Calculated properties

monoclinic PbCd$_2$S$_3$ [Cc, monoclinic], Cc configuration | mBJ | electron effective mass 0.87 m0
hexagonal Co$_2$PdNiP$_2$ [P$\bar{6}$2m, hexagonal] | DFT-PBE | D(E) averaged from about 0.4 eV below to about 0.4 eV above E$_F$ 0.568 states/eV per atom
trigonal MoSi$_4$C$_5$ [P3m1, trigonal], -1.5% strain applied along the [0001] axis | DFT-PBEsol | D(E) averaged from about 0.2 eV below to about 0.2 eV above E$_F$ 0.141 states/eV per atom | strain energy per atom 3.524 meV per atom | tension-positive uniaxial stress -7.194 GPa
monoclinic AgBiO$_2$ [C2/c, monoclinic], using the NaBiO$_2$ cell parameters | DFT-HSE06 | calculated lowest direct band-gap energy E$_{dir}$ 1.643 eV
B2 nickel monoaluminide [Pm$\bar{3}$m, cubic], +0.5% equibiaxial strain in (001) | MACE-MPA-0 (machine-learned potential) | V/N 12.0 Å^3/atom; vs expt.: unstrained NiAl (Pm-3m): volume 11.96 Å³/atom (diffraction)
2H-SiC [P63mc], started as wurtzite | LAK (remark: doubtful: it includes the strain energy of another functional's geometry) | formation energy -0.30 eV per atom; vs expt.: SiC (phase not stated): formation enthalpy -62.76 kJ/mol (298 K)
trigonal ordered MoSe$_{0.5}$S$_{1.5}$ [P3m1, trigonal], +0.8% equibiaxial strain in (0001) | rev-vdW-DF2 | perpendicular strain ε$_⊥$ along the (0001) normal -0.341 %
trigonal CsAgCl$_2$ [P$\bar{3}$m1, trigonal] | DFT-PBE (remark: doubtful: it includes the strain energy of another functional's geometry) | formation energy -1.15 eV per atom